crystal & space group & case & measured & functional & result \\
\hline
rutile-type RuO$_{2}$ & - & - & formation enthalpy = -313.5 kJ/mol (298.15 K, solid-electrolyte emf with measured heat capacities) & SCAN & formation energy -1.24 eV/atom \\
K$_{2}$B$_{4}$O$_{7}$ & P$\bar{1}$ & - & - & PBEsol & cell length a 6.487 Å; cell length b 9.640 Å; lattice parameter c 10.407 Å; lattice angle α 89.35 °; β 77.41 °; γ 78.84 ° \\
TaTl$_{3}$S$_{4}$ & I$\bar{4}$3m & at the r2SCAN+rVV10 geometry & band gap = 2.7 eV (optical absorption edge) & HLE17 & theoretical E$_{g}$ (direct) 2.96 eV \\
CrB-type ScSi & - & - & a = 3.988, b = 9.882, c = 3.659 Å (powder, experimental cell quoted from ICSD 42946, on the paper's own axes) & r2SCAN & cell length a 3.995 Å; cell length b 9.894 Å \\